DFT results

HSE run on CsCl (cesium chloride), slab model of the (001) surface, about 11 Å thick finished: EA = 0.9 eV
GGA-PBE run on ScNbO4 (scandium niobate) [#31], (100) face, 5.1 Å film finished: EA = 3.4 eV
GGA-PBE run on ordered Ge0.5Si0.5O2 [#65], (010) face, 9.2 Å film finished: EA = 6.0 eV
GGA-PBEsol run on GaN (gallium nitride), (10-10) face, 8.3 Å film finished: EA = 4.1 eV [measured: electron affinity 4.06 eV ((10-10) face, scanning tunnelling spectroscopy in vacuum)]
r²SCAN run on monoclinic lithium metaborate, (010) face, 4.4 Å film finished: EA = 1.7 eV
GGA-PBE run on HfTiO4 [Pmc21], (110) surface, 10.7 Å film finished: EA = 4.3 eV
HSE06@PBE run on columbite-type tin dioxide, (001) face, 5.2 Å film finished: EA = 6.2 eV [measured: SnO2 (rutile, P42/mnm): electron affinity 4.5 eV (approximate, from conduction band minimum versus vacuum)]
r²SCAN run on Li2NbBiO6 [R-3], (11-20) surface, 10.5 Å film finished: EA = 6.4 eV
r²SCAN run on Al2SeS [Pmn21], (100) surface, 9.4 Å film finished: EA = 4.1 eV
rSCAN run on Cs2NaScF6 [#225], (110) face, 6.1 Å film finished: EA = 1.3 eV
PBE0@PBE run on orthorhombic tantalum(V) nitride, (001) face, 20.7 Å film finished: EA = 2.8 eV
GGA-PBEsol run on Si4C3Ge [#8], (010) face, 6.4 Å film finished: EA = 4.4 eV
GGA-PBE run on ScSbSeTe2, sheet (remark: doubtful) finished: EA = 4.8 eV
GGA-PBEsol run on GaSe (gallium selenide), neutral Ga antisite on the Se site (Ga_Se) in a sheet, 32-atom cell (remark: doubtful) finished: EA = 4.5 eV
GGA-PBEsol run on scheelite-type strontium molybdate [#88], (001) face, 12.2 Å film finished: EA = 3.5 eV
vdW-DF-cx run on HfGeTe4 [#36], (110) face, 11.5 Å film finished: EA = 4.2 eV
DFT-LDA run on ilmenite-type magnesium metastannate [#148], (0001) face, 13.9 Å film finished: EA = 3.2 eV
PBEsol+D3(BJ) run on ordered InSe0.5S0.5 [#160], 2D sheet, 2 layers (remark: doubtful) finished: EA = 5.0 eV
DFT-LDA run on BiSbSe3 [#160], 2D sheet, 1 layer finished: EA = 5.2 eV
PBE+D3(BJ) run on BiSb3Te6 [#6], 2D sheet, 2 layers finished: EA = 4.3 eV
r²SCAN run on ordered Si0.5Ge0.5 [#15], (001) face, 7.2 Å film, hydrogen-capped finished: EA = 3.5 eV
HSE06@PBE run on TlInS2-II [R-3m], (11-20) surface, 5.8 Å film finished: EA = 3.7 eV
GGA-PBEsol run on InSb (indium antimonide), slab model of the (10-10) surface, about 12 Å thick, with As for the outermost Sb finished: EA = 4.3 eV
rev-vdW-DF2 run on GeSb2Te4 (GST124) [#160], 2D sheet, 1 layer (remark: doubtful) finished: EA = 4.4 eV
HSE06@PBE run on HfO2 (hafnia), slab model of the (001) surface, about 8 Å thick, with Zr for the outermost Hf finished: EA = 1.4 eV
GGA-PBE run on SnSi2CGe2 [#44], (100) face, 3.6 Å film finished: EA = 3.9 eV
RPBE+D3 run on Li3PSe4 [I-42m], (100) surface, 14.9 Å film finished: EA = 3.9 eV
PBE+D3(BJ) run on Bi2Te3 [R-3m], sheet, 2 layers finished: EA = 4.5 eV [measured: Bi2Te3 (R-3m): electron affinity 5.2 eV]
DFT-LDA run on ordered Cd0.5Hg0.5S0.5Se0.5 [#160], (11-20) face, 6.4 Å film finished: EA = 4.7 eV
vdW-DF-cx run on MgCdZn4O6 [Cm], (010) surface, 5.0 Å film finished: EA = 4.4 eV
vdW-DF2 run on Mg5ZnO6 [#12], (100) face, 19.0 Å film finished: EA = 1.7 eV
DFT-LDA run on MoSTe [#8], 2D sheet, 1 layer (remark: doubtful) finished: EA = 3.8 eV